Experiment gives Pr2Te4O11 (C2/c) a volume of 15.30 Å³/atom (diffraction). Calculations on monoclinic Pr₂Te₄O₁₁ [C2/c, no. 15] with revTPSS yield a mean atomic volume of 15.5 Å³ per atom. When YTaO4 (P2/c) is measured, the volume is 12.22 Å³/atom (diffraction). With MS2, we obtain for M'-YTaO4 [P2/c] a mean atomic volume of 12.2 Å³ per atom. Experimentally, HgF (I4/mmm) has a volume of 18.25 Å³/atom (diffraction). With DFT-PBEsol, we obtain for HgF [I4/mmm] a mean atomic volume of 18.4 Å³ per atom. Measurements on LiF (Fm-3m) find a volume of 8.17 Å³/atom (diffraction). Calculations on lithium fluoride (LiF) with r2SCAN+D3 yield a mean atomic volume of 7.8 Å³ per atom.